Q: What does HSE06 give for RbSrTaS$_4$ (space group Pnma)?
A: The calculated energy band gap is 3.22 eV.

Q: What does HSE06 give for PbTi$_2$O$_6$ (space group P$\bar{3}$1m)?
A: The calculated energy band gap is 2.54 eV.

Q: What does r2SCANh give for BaMg$_2$Al$_2$N$_4$ (space group Cm)?
A: The calculated energy band gap is 3.33 eV.

Q: What does r2SCAN give for CaCu$_9$Cd$_2$ (space group P4/mbm)?
A: The calculated energy band gap is 0.00 eV.

Task: estimate the GW (G0W0 from r2SCAN) result for PbLa$_2$Br$_2$ (space group P$\bar{3}$m1) (start: r²SCAN).
Answer: calculated energy band gap 0.48 eV

Q: What does HSE06 give for TbScO$_3$ (space group Pnma) (remark: 4f levels left out)?
A: The calculated energy band gap is 6.37 eV.
As measured, TbScO3 (Pnma) has an optical gap of 5.61 eV (extrapolated as a direct edge, at an unstated temperature, by spectroscopic ellipsometry, on a film).

Task: estimate the HSE06 result for Cd$_2$Zn$_2$TeS$_3$ (space group C2).
Answer: calculated energy band gap 2.15 eV

Task: estimate the HSE06 result for InGeS$_3$ (space group P$\bar{3}$1m).
Answer: calculated energy band gap 2.35 eV

Q: What does HSE06 give for N2O (space group Pnma)?
A: The calculated energy band gap is 7.60 eV.

Task: estimate the r2SCAN result for Mn$_3$GaC (space group Pm$\bar{3}$m).
Answer: calculated energy band gap 0.00 eV

Task: estimate the HSE06 result for Ge2TeS (space group R-3m).
Answer: calculated energy band gap 0.50 eV

Q: What does HSE06 give for CeTh$_3$O$_8$ (space group R$\bar{3}$m)?
A: The calculated energy band gap is 3.58 eV.